Calculated properties

We ran DFT (PBEsol) on ordered Sn0.5Si0.375Ge0.125 in Cm, No. 8 and found that its density of electronic states g(E) within roughly 0.4 eV on either side of the Fermi level is 0.091 states/eV per atom, its shear modulus (VRH average) is 35.51 GPa, its Young's modulus (Voigt–Reuss–Hill average) is 88.73 GPa, its highest Γ-point phonon frequency of the simulation cell is 427.3 cm^-1, its mixing energy relative to SnGe and SnSi in the P-6m2 structure is 2.634 meV/atom and its Poisson's ratio (Voigt–Reuss–Hill average) is 0.249.
When WTa3Se4Te4 in P3m1, No. 156 is calculated with rVV10, the C33 is 55.28 GPa, the C44 is 10.40 GPa and the Poisson's ratio (Voigt–Reuss–Hill average) is 0.293.
When Rh2CuGe in Fm-3m, No. 225 is calculated with TM, the ΔEf is -0.46 eV per atom.
We ran hybrid DFT (HSE06) on PbCoCu2O4 in P4/mmm, No. 123 (remark: doubtful: the cells may be in different spin or electronic states, so their differences needn't come from the stated change) and found that its density of electronic states g(E) within roughly 0.2 eV on either side of the Fermi level is 0.136 states/eV per atom, its DOS spin polarization near EF is 10.53 % and its largest atomic spin magnetic moment is 1.955 μ_B.
When Ca6ZrSe8 in Fm-3m (-2.4% biaxial strain in the (111) plane) is calculated with DFT (r2SCAN) (remark: without LO-TO splitting), the maximum zone-center phonon frequency (no LO-TO splitting) is 272 cm^-1.
When Ga5InN6 in P3m1 is calculated with RPA@r2SCAN, the ΔEf is -0.49 eV per atom.
When SrZnOTe in P63mc, No. 186 ((10-10) biaxial strain, ε = -1.5%) is calculated with DFT (r2SCAN) (remark: without LO-TO splitting), the maximum zone-center phonon frequency (no LO-TO splitting) is 592 cm^-1.
When ordered WSe1.5Te0.5 in P-6m2, No. 187 is calculated with DFT (PBEsol) (remark: doubtful), the electron band mass is 0.47 m_e.
When spinel CdGa2O4 is calculated with DFT (r2SCAN) (remark: without LO-TO splitting), the maximum zone-center phonon frequency (no LO-TO splitting) is 720 cm^-1.
When Ir2PtCuAl4 in C222, No. 21 is calculated with r2SCAN+SOC, the ΔEf is -0.82 eV per atom.
When HfSiS4 in I41/amd is calculated with DFT (r2SCAN), the direction-averaged hole mass mh (harmonic mean) is 0.972 m_e.
We ran BLYP on BiAuTe2 in R-3m, No. 166 and found that its calculated electronic band gap is 0.59 eV.
We ran TM on ScAg3As2O8 in C2/m, No. 12 and found that its V/N is 13.3 Å3/atom.
We ran hybrid DFT (HSE06) on Cs2MoOBr5 in I4mm, No. 107 and found that its V/N is 36.3 Å3/atom.
We ran DFT (PBEsol) on Ag2CuSbTe4 in I-42m and found that its B0 is 51 GPa.
When K2CdSiS3Te in Cm, No. 8 is calculated with hybrid DFT (HSE06) (remark: without LO-TO splitting), the maximum zone-center phonon frequency (no LO-TO splitting) is 529 cm^-1.
We ran rVV10 on SbI3Br2Cl6 in P-1 (at 4.5 GPa) and found that its V/N is 26.5 Å3/atom.
When Na2LaYSe4 in P2/m, No. 10 is calculated with DFT (r2SCAN) (remark: without LO-TO splitting), the maximum zone-center phonon frequency (no LO-TO splitting) is 206 cm^-1.
When Ti3Mo2 in R-3m is calculated with MACE-MPA-0 (machine-learned potential), the shear modulus (VRH average) is 50.79 GPa, the Young's modulus (Voigt–Reuss–Hill average) is 136.7 GPa, the C11 is 221.4 GPa, the C12 is 112.8 GPa, the C13 is 109.5 GPa and the C33 is 222.4 GPa.
When Sc3FeO in Pm-3m, No. 221 ((111) biaxial strain, ε = -1%) is calculated with PET-OMat-S (machine-learned potential), the lowest zone-centre optic mode frequency (negative when imaginary) is 138.7 cm^-1.
We ran EAM (force field) on Co5NiPt3 in P31m and found that its V/N is 12.3 Å3/atom.
We ran DFT (PBEsol) on AgSc2AsSe2 in I-4m2, No. 119 (uniaxially strained by +3% along [100]) and found that its V/N is 26.8 Å3/atom.
When Ta4Rh3Au5 in Cm is calculated with hybrid DFT (HSE06), the V/N is 16.4 Å3/atom.
Experimentally, CaWO4 (I41/a) has a highest zone-centre phonon of 910 cm⁻¹ (spontaneous Raman). When scheelite CaWO4 is calculated with DFT (PBEsol) (remark: without LO-TO splitting), the maximum zone-center phonon frequency (no LO-TO splitting) is 903 cm^-1.